Cu2CdSiSeS3 in Cm; r²SCAN; V/N: 19.8 A^3/atom
LaLu8Y7O16(O2)8 in Cm; r²SCAN; V/N: 12.7 A^3/atom
Ba3Er2O5Br2 in I4/mmm; r²SCAN; V/N: 20.8 A^3/atom
V3AsN in Cmcm; r²SCAN; V/N: 12.1 A^3/atom
GeAs in C2/m; r²SCAN; V/N: 25.8 A^3/atom
Sc3ZrO in Cm; GGA-PBEsol; V/N: 18.4 A^3/atom
CuBe7Sn8As16 in I-4; r²SCANh; V/N: 22.3 A^3/atom
SrFe2Sb2O8 in P2_1/c; r²SCAN+U; V/N: 14.8 A^3/atom
orthorhombic perovskite ScAlO3; r²SCAN+rVV10; V/N: 9.2 A^3/atom; vs observed: volume = 9.30 Å³/atom (diffraction)
Sc16Cu32Ga15Al in Im-3m, no spin; r²SCAN; V/N: 14.4 A^3/atom
LaBi3Te6 in P2_1/m; HSE; V/N: 36.2 A^3/atom
Nb2SnC MAX phase in P6_3/mmc; r²SCAN; V/N: 15.9 A^3/atom
Dy5Se4 in R-3m; r²SCAN+rVV10; V/N: 24.7 A^3/atom
Pd5InAl2 in Cmmm; r²SCAN; V/N: 15.2 A^3/atom
YNiBC in P4/nmm; r²SCAN; V/N: 12.0 A^3/atom
Hf4CN in I4_1md, non-spin-polarized; r²SCAN; V/N: 15.8 A^3/atom
BaSm2O4 in Pnma; r²SCAN; V/N: 16.6 A^3/atom
CaV2O4 in I4_1/a; r²SCAN; V/N: 11.4 A^3/atom; vs observed: CaV2O4 (Pnma): volume = 10.54 Å³/atom (diffraction)
monoclinic HfO2 in P21/c; HSE; V/N: 11.6 A^3/atom; vs observed: volume = 11.53 Å³/atom (diffraction)
Ir3Si4 in Pnma; r²SCAN; V/N: 14.5 A^3/atom
Pb5Bi2Se8 in P-3m1; r²SCAN+rVV10; V/N: 28.9 A^3/atom
Hf4SiC2 in Cmcm; r²SCAN; V/N: 15.4 A^3/atom
AsS2 in C2/m; r²SCAN; V/N: 23.0 A^3/atom
Ti2PtN in Cmcm; r²SCAN; V/N: 12.6 A^3/atom
SmIr2B2 in Fddd; r²SCAN; V/N: 14.8 A^3/atom
Cu4TeSe3 in Pmn2_1; r²SCAN+rVV10; V/N: 20.9 A^3/atom
BiInSeS2 in P2_1/m; HSE; V/N: 27.1 A^3/atom
Cu16NbP15N32 in I-4; r²SCANh; V/N: 9.7 A^3/atom
AgCrF4 in P2_1/c; HSE; V/N: 13.7 A^3/atom
Zr2Se in Pnma; r²SCAN; V/N: 20.2 A^3/atom; vs observed: Zr2Se (Pnnm): volume = 19.91 Å³/atom (diffraction)
La3GaO6 in Cmc2_1; r²SCANh; V/N: 15.7 A^3/atom
BaBeS2 in I-42d; HSE; V/N: 21.9 A^3/atom